DFT results

Crystal	Symmetry	Case	Theory	Remark	Result	measured
magnesium metasilicate perovskite	-	-	HSE06@PBE	-	calculated direct gap E_g,dir 7.917 eV	MgSiO3 (enstatite, Pbca): band gap = 8.8 eV (300 K, normal-incidence specular reflectance)
RuAl₂	I4/mmm	at a pressure of 12 GPa	DFT (r2SCAN)	-	minimum optical phonon frequency ω_min at the Γ point (imaginary modes negative) 290.4 1/cm	-
ordered In₀.₅Ga₀.₅Se	I222	uniaxially strained by -1% along [010]	DFT (PBE)	-	calculated energy gap 0.00 eV	-
zinc telluride	-	+1% (001) biaxial strain, out-of-plane dimension fixed	DFT (PBE)	doubtful	one-third of the trace of the high-frequency dielectric tensor 9.187; orientationally averaged refractive index in the long-wavelength limit 3.031	unstrained ZnTe (F-43m): refractive index = 3.1 (300 K, near band gap, long-wavelength side); unstrained ZnTe (sphalerite, F-43m): electronic permittivity = 7.28
CoNiSi4	R-3m	-	SCAN	-	DOS within ~0.4 eV of E_F 0.180 states/eV per atom	-
Ag₃CuBr₄	R-3m	-	DFT (PBE)	-	minimum optical phonon frequency ω_min at the Γ point (imaginary modes negative) -36.36 1/cm	-
ordered InSe₀.₇₅S₀.₂₅	P3m1	-	PET-OMAD-S+D3(BJ) (machine-learned potential)	-	Voigt–Reuss–Hill shear modulus 19.00 GPa; aggregate Young's modulus Y (VRH) 48.76 GPa; second-order elastic constant C11 71.83 GPa; second-order elastic constant C12 29.51 GPa; second-order elastic constant C13 20.45 GPa; second-order elastic constant C33 56.73 GPa	-
indium monoselenide	Pnnm	using the InS cell parameters	TASK	doubtful	calculated energy gap 0.85 eV	unstrained InSe (phase not stated): band gap = 1.26 eV
ordered PbZr₀.₅Ti₀.₅O₃	P4/mmm	at a pressure of 3 GPa	DFT (PBE)	doubtful	average electron effective mass 0.78 m0	-
ScZr₂C₃	I4/mmm	(110) biaxial strain, ε = +3%	CHGNet 0.3.0 (machine-learned potential)	-	energy relative to the unstrained structure 20.43 meV per atom; average in-plane normal stress (+ tensile, − compressive) 8.060 GPa	-
SnSSe	-	two-dimensional structure	DFT (PBEsol)	-	E_vac − E_CBM 5.23 eV	-
ordered InGa₀.₅Al₀.₅S₃	Cm	-	RPBE	-	calculated direct gap E_g,dir 1.687 eV	-
Ta₂WCN₂	Pm	(010) biaxial strain, ε = -2.4%	DFT (PBE)	-	d_max from N to its first coordination shell 2.160 Å; strain along the (010) plane normal 1.205 %	-
gray selenium	-	-	r2SCAN+D3(BJ)	doubtful	a 4.317 Å	a = 4.35, c = 4.96 Å (hexagonal (gray, γ), 291 K)
Li₃W₄O₁₂	Im-3m	-	DFT (PBEsol)	-	DOS within ~0.4 eV of E_F 0.170 states/eV per atom	-
Sr₂VSnS₆	P-3m1	at a pressure of 4.5 GPa	DFT (PBEsol)	-	a 6.420 Å; cell length c 5.663 Å; ρ_calc 4.414 g/cm3; average distance from each atom to its closest neighbor 2.564 Å; shortest Sr–neighbor distance in the first coordination shell 3.214 Å; d_max from Sr to its first coordination shell 3.290 Å	-
Zr2NS	P4/mmm	-	DFT (PBE)	-	cell volume per atom 15.0 Å3/atom	-
ordered WS₁.₇₅Se₀.₂₅	P3m1	+3.6% shear, axes [1-100] and [0001]	PBE0@PBE	doubtful: the k-points may have missed a band edge, or a crossing of bands	calculated energy gap 1.85 eV	-
ordered PtGe₀.₅Si₀.₅	Pmc2₁	(001) biaxial strain, ε = +3%	MACE-MPA-0 (machine-learned potential)	-	energy relative to the unstrained structure 17.92 meV per atom; average in-plane normal stress (+ tensile, − compressive) 5.653 GPa	-
antimony telluride	R-3m	at a pressure of 4.5 GPa	CHGNet 0.3.0+D3(BJ) (machine-learned potential)	-	cell volume per atom 28.9 Å3/atom	Sb2Te3 (R-3m) at ambient pressure: volume = 31.97 Å³/atom (302 K, diffraction)
NbOS	Cmmm	-	PW91	-	DOS within ~0.2 eV of E_F 0.539 states/eV per atom	-
MoAl2	Fm-3m	-	DFT (PBE)	-	cell volume per atom 18.8 Å3/atom	-
ordered CdS₀.₅Se₀.₅	R3m	-3% (0001) biaxial strain, out-of-plane dimension fixed	SevenNet-l3i5+D3(BJ) (machine-learned potential)	without LO-TO splitting	ω_max(Γ) 284 1/cm	-
Pd2LiAg3H4	Amm2	-	PET-OMat-S (machine-learned potential)	-	incompressibility 78 GPa	-